DFT (r2SCAN) gives MoTa (space group P4/nmm, #129) a heat of formation of -0.18 eV per atom.
DFT (r2SCAN) gives CaCdGe2O6 (space group R3) a calculated density of 5.70 g/cc, a formation energy with respect to competing phases of 41 meV/atom and a cohesive energy per atom of 4.82 eV per atom.
r2SCAN+rVV10 gives BiGaLi2 (space group Fm-3m, #225) a heat of formation of -0.34 eV per atom.
hybrid DFT (HSE06) gives Ba2F2GeS3 (space group Pnma, #62) a calculated smallest valence-to-conduction band separation at the same k-point of 4.02 eV.
DFT (r2SCAN) gives KHCO3 (space group P1, #1) a mean atomic volume of 12.9 Å^3/atom.
DFT-PBEsol predicts that double perovskite CoNbO6Sr2 (space group Fm-3m, #225) (temperature: 300) has a lattice thermal conductivity along the most conductive direction at 300 K from the Boltzmann transport equation with PBEsol of 7.41 W/mK, a lattice thermal conductivity along the least conductive direction at 300 K (BTE, PBEsol) of 7.41 W/mK, a max/min anisotropy ratio of κ_lat at 300 K from Boltzmann transport calculations using the PBEsol functional of 1.00, a directionally averaged isotopically pure lattice thermal conductivity κ_lat at 300 K from the Boltzmann transport equation with the PBEsol functional of 7.42 W/mK, an average phonon broadening relative to frequency (PBEsol, T = 300 K) of 2.1 % and a thermal-conductivity-weighted median phonon mean free path Λ50 at 300 K (Boltzmann transport, PBEsol) of 5.9 nm.
DFT (r2SCAN) predicts that AuLi7N2 (space group Cmmm, #65) has a heat of formation of -0.45 eV per atom.
scattering in proportion to the density of states in r2SCAN gives defect chalcopyrite Ga2S4Zn (temperature: 300, doping: 19) a Seebeck coefficient α at 300 K for 10¹⁹ cm⁻³ electron doping with relaxation time τ ∝ 1/DOS of -97 uV/K and a p-type Seebeck coefficient S (10¹⁹ cm⁻³, 300 K, DOS-proportional scattering) of 413 uV/K.
r2SCAN+rVV10 predicts that BNZr2 (space group Cmcm, #63) has a magnetic moment of 0.00 μB/atom.
r2SCAN+rVV10 gives BaAgSF (space group P4/nmm) an orientation-averaged dn/dp of 6.09 10⁻³ per GPa, a maximum stress-optic constant C of 12.14 per TPa, a maximum acousto-optical figure of merit n⁶p²/(ρv³) for longitudinal sound waves of 4.19 10⁻¹⁵ s³/kg and a Brillouin figure (n⁷p²/ρv)_max of 158 10⁻⁹ m² s/kg.
r2SCAN+rVV10 predicts that CuHo2Sb4 (space group Amm2, #38) (remark: 4f levels left out) has a calculated band gap Eg of 0.00 eV.
DFT (r2SCAN) predicts that CaCdLi (space group Cmcm, #63) has a calculated density of 3.54 g/cc, a formation energy with respect to competing phases of -10 meV/atom, a cohesive energy per atom of 1.84 eV per atom and a DOS at EF of 0.51 per eV per atom.
DFT (r2SCAN) gives Cu2InGaS4 (space group I-4) a minimum direct band gap in r2SCAN (starting point of the model) of 0.79 eV.
DFT (r2SCAN) predicts that Al2LiNi (space group Fm-3m, #225) has an electrical resistivity of a square nanowire 8 nm wide at 300 K (r2SCAN) of 14.0 μΩ·cm.
hybrid DFT (HSE06) predicts that Pb2(CO3)F2 (space group Cm) has a calculated smallest valence-to-conduction band separation at the same k-point of 4.14 eV.
hybrid DFT (HSE06) predicts that F12Hg3Rb2Sn2 (space group R-3, #148) has a calculated smallest valence-to-conduction band separation at the same k-point of 3.19 eV.
evGW0 from r2SCAN predicts that Br4GeNa2 (space group Fmm2, #42) has a minimum direct band gap (evGW0) of 4.23 eV.
DFT-PBEsol gives La5DyAl2 (space group Amm2) a heat of formation of -0.20 eV per atom.
hybrid DFT (HSE06) gives BaBiCs (space group P4/nmm, #129) a calculated band gap Eg of 1.16 eV.
r2SCAN with independent particles and HSE06's gap gives Ge3N4 (space group P31c, #159) an ion-clamped dielectric constant within the independent-particle approximation (IPA) of 4.37, an Abbe number of 34.9, a spread in the absorption edge across light polarizations of 0.61 eV and an α at λ = 589 nm of 0.00 per μm.
a calculation of effective masses (r2SCAN on HSE06's structure, without spin-orbit coupling) predicts that Mg3O4Zn (space group I4/mmm, #139) has a minimum eigenvalue of the hole effective-mass tensor of 0.57 mₑ, an energy separation between the highest and second-highest valence bands at the VBM k-point of 0.78 eV, a smallest splitting between the lowest and next conduction bands near the conduction band minimum of 4.62 eV and a minimum VB1–VB2 splitting over states near the VBM of 0.70 eV.
DFT (r2SCAN) predicts that Sc2UO6 (space group P-31m) has a calculated density of 6.26 g/cc, a formation energy with respect to competing phases of 64 meV/atom and a cohesive energy per atom of 6.95 eV per atom.
DFT-PBEsol predicts that ThCr2Si2-type Co2LaSi2 has a phonon-limited electrical resistivity at 300 K in the lowest-resistivity direction of 11.35 μΩ·cm, a maximum-to-minimum directional resistivity ratio of 2.29 and a square-wire resistivity ρ (w = 8 nm, T = 300 K) of 18.0 μΩ·cm.
PBEsol, quasi-harmonic to first order gives NaCl-type BiHo a DFT-PBEsol average linear TEC in the range 300–1000 K of 11.2 10⁻⁶/K, an αL (directional mean, 300 K, PBEsol) of 11.1 10⁻⁶/K, a Grüneisen γ (PBEsol, 300 K) of 1.46 and an αV BT (300 K, PBEsol) of 2.01 MPa/K. In the lab, BiHo (Fm-3m) shows a linear thermal expansion coefficient of 10.5 10⁻⁶/K (300 K).
phonons at Γ and the response to a field (r2SCAN+rVV10) predicts that AsGe2P3 (space group Pnma, #62) (temperature: 300, bands: hse06, carriers: holes, doping: 19) has a DC dielectric constant specified in the AMSET settings of 10.3 and an effective polar-mode energy Epo of 31 meV.
DFT-PBEsol predicts that Ni3Pb2S2 (space group R-3m, #166) has a ρ(300 K) of 94.6 μΩ·cm.
r2SCAN+rVV10 predicts that AgCs2F6Ga (space group P63mc, #186) has a calculated band gap Eg of 3.43 eV.
DFT (r2SCAN) predicts that ZnPbP14 (space group Pnma) has a mean atomic volume of 21.4 Å^3/atom.
DFT (r2SCAN) predicts that Hg4Pt (space group Im-3m, #229) has a mean atomic volume of 24.8 Å^3/atom. As measured, Hg4Pt (Im-3m) has a volume of 23.83 Å³/atom (diffraction).
r2SCAN+rVV10 gives ClNbO4 (space group Pc, #7) a min. optical phonon freq. of 46 cm^-1, a highest zone-centre vibrational frequency including the LO shift of 919 cm^-1, a total bandwidth of hyperbolic dispersion of 605 cm^-1 and a lowest polar phonon frequency of 66 cm^-1.
r2SCAN+rVV10 gives Cl4Na2Zn (space group I-42m, #121) a mean atomic volume of 28.5 Å^3/atom.
the Bethe-Salpeter equation (on r2SCAN's bands, from G0W0's gap) predicts that K3O14V5 (space group P31m, #157) (gap: G0W0) has a calculated energy of the lowest optically active exciton (with Eg from G0W0) of 2.88 eV.